Computed values

DFT (r2SCAN) gives a platinum substitutional on tin in Ti3Sn [Pm-3m] (25% Pt substitution) a density of states within about 0.4 eV of the Fermi energy of 1.253 states/eV per atom.

DFT (PBEsol) predicts that Zr2Ru3NiSiGe2 [Pm] (remark: doubtful: the cell and its end members may not have kept one structure) has a mixing energy relative to Zr2Ru3NiSi3 and Zr2Ru3NiGe3 in the Amm2 structure of 6.855 meV per atom.

PBEsol+DMFT predicts that Fe5Co2 [R-3m] has a maximum dynamically screened moment of a d shell in the paramagnetic state of 2.131 μB and a largest instantaneous d-shell moment m_inst of 2.517 μB.

WC predicts that Sr2Pt4Zn3Al [P-4m2] has a density of states within about 0.4 eV of the Fermi energy of 0.344 states/eV per atom.

r2SCAN+D3(BJ) predicts that the (1 0 0) face of CaZn3Al [I4mm] (6.2 Å thick layer) has an E_surf of 1.2 J m⁻².

DFT-LDA gives InNiBi [F-43m] an average volume per atom of 21 Å³ per atom.

Measurements on TiCo2Al (Fm-3m) find an ordered moment of 0.35 μB (for Co). DFT (r2SCAN) predicts that Heusler TiCo2Al has a density of states within about 0.4 eV of the Fermi energy of 0.351 states/eV per atom, a spin polarisation near the Fermi level of 83.88 % and a highest spin moment of any atom of 0.817 μB.

BEEF-vdW gives Zr4Ag [I4/m] a density of states within about 0.2 eV of the Fermi energy of 1.070 states/eV per atom.

MVS gives Cu substituting for Mo in ZrMo2O8 [P-3m1] (25% Cu) a theoretical largest eigenvalue gap in the neighborhood of the Fermi level of 1.866 eV and a theoretical E_LUMO − E_HOMO of 0.000 eV.

DFT (r2SCAN) gives the (010) surface of Ca2AlSi [Amm2] (6.6 Å film) a density of states within about 0.2 eV of the Fermi energy of 0.553 states/eV per atom.

HSEsol gives ZrRh2 [Pnma] a density of states within about 0.4 eV of the Fermi energy of 0.518 states/eV per atom.

DFT-LDA gives Te substituting for S in Rb2Zn3S4 [Ibam] (1 in 16) (remark: doubtful: it includes the strain energy of another functional's geometry) a ΔE_sub of 1.2 eV.

When undoped In2S3 (β, I41/amd) is measured, the band gap is 2.0 eV (direct). DD-PBE0 predicts that a chromium substitutional on indium in ε-In2S3 (sublattice concentration 1/12) has a theoretical largest eigenvalue gap in the neighborhood of the Fermi level of 1.378 eV, a theoretical E_LUMO − E_HOMO of 1.378 eV, a total magnetization of the cell of 3 μB and a highest spin moment of any atom of 2.955 μB.

r2SCAN+SOC predicts that a neutral missing silicon atom (site 3 of 3) in TiRu6Si5 [C2/m] (36-site supercell) has a density of states within about 0.4 eV of the Fermi energy of 0.211 states/eV per atom.

HSE06+D3(BJ) predicts that Ti2PS2 [R-3m] has a density of states within about 0.4 eV of the Fermi energy of 0.333 states/eV per atom.

DFT-LDA predicts that SrZn11 [I4_1/amd] (remark: doubtful: it includes the strain energy of another functional's geometry) has a heat of formation of -0.1 eV/atom.

HSE06+D3(BJ) predicts that an atomically thin sheet of Bi3InSb2Te9 [Cm] (number of layers: 1) has a theoretical band gap of 1.0 eV.

MS-PBEl predicts that a neutral strontium self-interstitial in SrCaMo2O8 [I-4m2] (36-site supercell) has a total magnetization of the cell of 0.001 μB and a highest spin moment of any atom of 0.000 μB.

DFT (r2SCAN) predicts that TaTi3Rh4Cu16 [P-43m] has a density of states within about 0.4 eV of the Fermi energy of 0.570 states/eV per atom and a mixing energy relative to TaRhCu4 and TiRhCu4 in the F-43m structure of -1.369 meV per atom.

DFT (r2SCAN) predicts that a mercury substitutional on indium in Ca2Au3InAl4 [P-4m2] (sublattice concentration 1/4) has a lattice parameter a of 4.367 angstrom, a unit cell dimension c of 10.87 angstrom, a ⟨d⟩ from the doped site to its 4 NNs of 2.626 angstrom and a relative change in volume per atom of -0.188 %.

DFT (r2SCAN) predicts that a neutral Sc vacancy in Sc4MoAl3 [I4/mmm] (32-atom cell) (remark: doubtful: the result may have an error that comes from the set-up or the analysis) has a mean radial shift ⟨Δr⟩ of the defect's first neighbours (negative if inward) of -0.170 angstrom.

DFT (r2SCAN) predicts that Ti6Al2PN [C2/m] has a polycrystalline transverse sound velocity of 4.446 km/s and a ΘD (elastic) of 592.1 K.

hybrid DFT (HSE06) predicts that B5PAs2Sb2 [Imm2] has a theoretical smallest direct gap of 1.063 eV.

SCAN predicts that a copper substitutional on vanadium in Mg3V2O8 [Cmce] (sublattice concentration 1/4) (remark: doubtful: it includes the strain energy of another functional's geometry) has a ΔE_sub of 10.7 eV.